First-principles data

1. Ba2ZrTiO6 [Fm-3m]: WC mean atomic volume 13.6 Å^3/atom
2. RuPt3Ni4Si8 [Pm]: PBEsol mean atomic volume 13.3 Å^3/atom
3. zinc-blende SiGe, -0.5% (001) biaxial strain: GFN1-xTB (tight binding) mean atomic volume 23.0 Å^3/atom
4. ZrSnS2Se2 [Cm], +1.2% (100) biaxial strain: PBE+D3(BJ) mean atomic volume 24.0 Å^3/atom
5. α-silicon nitride, -3% (0001) biaxial strain: GFN1-xTB (tight binding) mean atomic volume 11.0 Å^3/atom; vs observed: unstrained Si3N4 (P31c): volume = 10.49 Å³/atom (diffraction)
6. silica [Cmcm]: PBEsol mean atomic volume 18.8 Å^3/atom; vs observed: SiO2 (P3221): volume = 12.55 Å³/atom (diffraction)
7. Rb4TiPtCl12 [P-3m1]: PBEsol mean atomic volume 27.0 Å^3/atom
8. Sr2TiN2Br2 [I4/mmm], under 10 GPa pressure: SevenNet-l3i5+D3(BJ) (machine-learned potential) mean atomic volume 17.3 Å^3/atom
9. Sn3PtS8 [P-3m1]: rVV10 mean atomic volume 22.4 Å^3/atom
10. Pb2Zn2SeTe3 [R3m]: PBE mean atomic volume 35.9 Å^3/atom
11. Ge2Si3 [R-3m]: PBE mean atomic volume 21.6 Å^3/atom
12. Rb2WBr6 [Fm-3m]: PBEsol mean atomic volume 31.3 Å^3/atom; vs observed: volume = 32.06 Å³/atom (diffraction)
13. FeCo3 [Pm-3m]: PBEsol mean atomic volume 10.6 Å^3/atom
14. Mo3Ir3Ge2Si [P-6]: PBEsol mean atomic volume 14.6 Å^3/atom
15. GeSi2 [P3m1], +1% [0001] uniaxial strain: Tersoff (force field) mean atomic volume 21.0 Å^3/atom
16. Hg3Bi [Fm-3m]: PBEsol mean atomic volume 25.0 Å^3/atom